First-principles data

ScN (scandium(III) nitride) [P63/mmc] was studied in LDA, where its calculated smallest valence-to-conduction band gap at the same k-point equals 0.965 eV. In experiments on ScN (rock-salt, Fm-3m), the smallest direct gap is 2.1 eV.
Within PBE, BaCaSn2O6 [P4/mmm] is found to have a calculated smallest valence-to-conduction band gap at the same k-point of 2.089 eV.
Within PBEsol0, cubic indium digermanate (biaxially strained by -1% in the (110) plane) is found to have a calculated smallest valence-to-conduction band gap at the same k-point of 3.829 eV. Experimentally, unstrained In2Ge2O7 (C2/m) has a band gap of 4.43 eV.
YInN2 [R-3m] was studied in PBE, where its calculated smallest valence-to-conduction band gap at the same k-point equals 1.641 eV.
HfZrO4 (hafnium zirconate) [I41/a] (biaxially strained by +3% in the (001) plane) was studied in PBE, where its calculated smallest valence-to-conduction band gap at the same k-point equals 3.824 eV.
LiCl [P63mc] (-0.8% biaxial strain in the (0001) plane) was studied in SCAN, where its calculated smallest valence-to-conduction band gap at the same k-point equals 6.690 eV. As measured, unstrained LiCl (Fm-3m) has an optical gap of 8.6 eV (lowest absorption peak).
cubic SrTiO3 [Pm-3m] was studied in HSE06, where its calculated smallest valence-to-conduction band gap at the same k-point equals 3.634 eV. When it is measured, the smallest direct gap is 3.77 eV (cubic perovskite, single crystal, 300 K, spectroscopic ellipsometry).
Within HSE06, ScCu2InO4 [P-3m1] (ε_[1-100] = +1%, uniaxial) is found to have a calculated smallest valence-to-conduction band gap at the same k-point of 2.851 eV.
SnSiO4 [Cmmm] (biaxially strained by -2% in the (001) plane) was studied in HSE06@PBE, where its calculated smallest valence-to-conduction band gap at the same k-point equals 4.404 eV.
Within B3LYP, NaCsSe [P4/nmm] is found to have a calculated smallest valence-to-conduction band gap at the same k-point of 2.832 eV.
Within HSE06@PBE, InGa6AlN8 [Cm] (+3% uniaxial strain along [100]) is found to have a calculated smallest valence-to-conduction band gap at the same k-point of 2.499 eV.
SnGeSSe [Pm] (applied [010]–[100] shear of +0.75%) was studied in HSE06@PBE, where its calculated smallest valence-to-conduction band gap at the same k-point equals 1.328 eV.
In6P5As [Cm] (+2% strain along the [001] axis, no transverse cell relaxation) was studied in HSE06@PBE, where its calculated smallest valence-to-conduction band gap at the same k-point equals 1.023 eV.
MgZnO2 [P-4m2] (biaxially strained by -2.4% in the (110) plane) was studied in GW (G0W0 from PBE), where its calculated smallest valence-to-conduction band gap at the same k-point equals 3.574 eV. As measured, MgZnO2 (alloy, P63mc) has a band gap of 4.5 eV (film).
CdZn3S2Te2 [Cmm2] (ε_[001] = +1.5%, uniaxial) was studied in PBE0@PBE, where its calculated smallest valence-to-conduction band gap at the same k-point equals 2.174 eV.
Within PBE, SrGa2O4 (strontium gallate) [Cc] is found to have a calculated smallest valence-to-conduction band gap at the same k-point of 2.977 eV.
Li2TaNbO6 [R3] (ε_[1-100] = +1.6%, uniaxial) was studied in PBE, where its calculated smallest valence-to-conduction band gap at the same k-point equals 3.488 eV.
Al4Sb3P [P-43m] (ε_[111] = +1%, uniaxial) was studied in WC, where its calculated smallest valence-to-conduction band gap at the same k-point equals 0.886 eV.
Within HSE06@PBE, Ga5AlN6 [P3m1] is found to have a calculated smallest valence-to-conduction band gap at the same k-point of 3.204 eV.
Within GW (G0W0 from PBE), AlTaO4 [C2/m] is found to have a calculated smallest valence-to-conduction band gap at the same k-point of 6.542 eV.
BaAg2S2 [P-3m1] (+3% biaxial strain in the (10-10) plane, other dimensions held) was studied in HSE06@PBE, where its calculated smallest valence-to-conduction band gap at the same k-point equals 1.824 eV.
BaPbZr2O6 [Pmm2] (ε_[010] = -1%, uniaxial) was studied in LDA, where its calculated smallest valence-to-conduction band gap at the same k-point equals 3.458 eV.
Within HSE06@PBE, Hf3ZrO8 [Pmm2] (+3% biaxial strain in the (010) plane) is found to have a calculated smallest valence-to-conduction band gap at the same k-point of 6.387 eV.
A sheet of GeSb2Te4 (GST-124) was studied in HSE03, where its calculated smallest valence-to-conduction band gap at the same k-point equals 0.656 eV.